DFT results

| crystal | symmetry | case | theory | remark | result | measured |
|---|---|---|---|---|---|---|
| cubic Ru$_{9}$Zn$_{7}$Sb$_{8}$ | Fm$\bar{3}$m | - | r2SCAN | - | density 9.22 g/cm³; energy above the convex hull of competing phases -13 meV atom⁻¹; cohesive energy E$_{c}$ 3.86 eV atom⁻¹; D(E$_{F}$) 0.38 per eV per atom | - |
| (001)-oriented tetragonal Sn(PO$_{4}$)F surface | P4/n | - | r2SCAN | - | valence band maximum below the vacuum level 8.6 eV | - |
| monoclinic Ag$_{2}$Hg$_{2}$SiS$_{5}$ | C2 | - | an optimally tuned hybrid with spin-orbit coupling | - | calculated bandgap energy 1.7 eV | - |
| tetragonal Na$_{2}$ZnSiSe$_{4}$ | I$\bar{4}$2m | - | r2SCAN | - | shear modulus 15 GPa; Young's modulus 38 GPa | - |
| tetragonal Li$_{5}$InAs$_{2}$Te | I$\bar{4}$m2 | - | HSE06 | - | calculated bandgap energy 1.6 eV | - |
| triclinic Na$_{3}$AlO$_{3}$ | P$\bar{1}$ | - | r2SCAN | - | magnetic moment per atom 0.0 Bohr magnetons per atom | - |
| orthorhombic Bi$_{2}$OS$_{2}$ | Cmcm | - | r²SCAN+D4 | - | ΔH$_{f}$ -0.8 eV atom⁻¹ | - |
| (105)-oriented tetragonal CdGa$_{2}$Al$_{2}$SiSb$_{6}$ surface | I$\bar{4}$2d | - | r²SCAN+rVV10 | may be polar | specific surface energy 0.8 J/m² | - |
| (010)-oriented orthorhombic triiron boride surface | - | - | r2SCAN | - | specific surface energy 2.8 J/m² | - |
| Ti2W3SbAs9 | C2/m | (001) surface | BEEF-vdW, on RPBE's structures | - | ΔE$_{ads}$ of H* (DFT, BEEF-vdW) -0.12 eV; ΔE_CO* (BEEF-vdW) -1.19 eV; ΔE_H* − ΔE_CO* (BEEF-vdW) 1.07 eV | - |
| (110)-oriented cubic MgPtGa surface | F$\bar{4}$3m | - | r2SCAN | - | specific surface energy 1.0 J/m² | - |
| rhombohedral Sb2Se3 | R-3m | - | r²SCAN+rVV10 | - | atomic volume 27 A^3/atom | Sb2Se3 (Pnma): volume = 26.92 Å³/atom (diffraction) |
| tetragonal BiCdO$_{2}$Br | P4mm | - | r²SCAN+D4 | - | calculated direct band gap 3.12 eV | - |
| Hf7B10N2 | R-3m | - | r2SCAN | - | ΔH$_{f}$ -1.2 eV atom⁻¹ | - |
| Ta5Nb2Te | P4/nmm | - | r2SCAN | - | density 12.91 g/cm³; energy above the convex hull of competing phases 20 meV atom⁻¹; cohesive energy E$_{c}$ 6.98 eV atom⁻¹; D(E$_{F}$) 0.98 per eV per atom | - |
| B5C6N5 | Cm | interstitial H | the study of a defect in HSE06 (with r²SCAN+rVV10's lattice and size correction) | - | HSE06 donor charge transition level below the conduction band minimum 0.61 eV; defect acceptor ionization energy E$_{A}$ − E$_{V}$ calculated with HSE06 1.21 eV; deepest defect level from the nearest band edge (HSE06) 0.61 eV; HSE06 ΔE$_{form}$(H_i, q = +1) at the top of the valence band with the chemical potential taken from H$_{2}$ gas 1.28 eV | - |
| trigonal AlSiTe$_{3}$ | P$\bar{3}$1m | - | HSE06 | - | calculated bandgap energy 1.7 eV | - |
| rhombohedral Ti$_{7}$C$_{6}$ | R$\bar{3}$ | - | r2SCAN | - | density 4.74 g/cm³; energy above the convex hull of competing phases -10 meV atom⁻¹; cohesive energy E$_{c}$ 7.02 eV atom⁻¹; D(E$_{F}$) 0.20 per eV per atom | - |
| monoclinic Zn$_{3}$InAl$_{5}$Se$_{12}$ | C2 | - | derived from HSE06, and from the study of doping limits (r²SCAN+rVV10, against HSE06's band edges) | - | energy difference between the n-type and p-type doping limits 0.47 eV | - |
| Fe3Pd8 | C2/m | - | r2SCAN | - | maximum local magnetic moment 3.52 μ_B; spontaneous magnetization 0.90 T; absolute spin polarisation at the Fermi level 50 %; ferromagnetic stabilization energy relative to the lowest competing magnetic order 40 meV per magnetic atom | - |
| antiperovskite MnFe$_{3}$N | - | - | r2SCAN | - | ΔH$_{f}$ -0.1 eV atom⁻¹ | - |
| CuTh2N3 | Immm | - | r2SCAN | - | atomic volume 15 A^3/atom | - |
| monoclinic ZnIn$_{2}$SnN$_{4}$ | Pc | - | r²SCAN+rVV10 | - | density 6.78 g/cm³; energy above the convex hull of competing phases 3 meV atom⁻¹; cohesive energy E$_{c}$ 3.85 eV atom⁻¹ | - |
| monoclinic La$_{2}$Zr$_{3}$N$_{6}$ | C2/m | - | r2SCAN | - | density 6.23 g/cm³; energy above the convex hull of competing phases 72 meV atom⁻¹; cohesive energy E$_{c}$ 6.56 eV atom⁻¹ | - |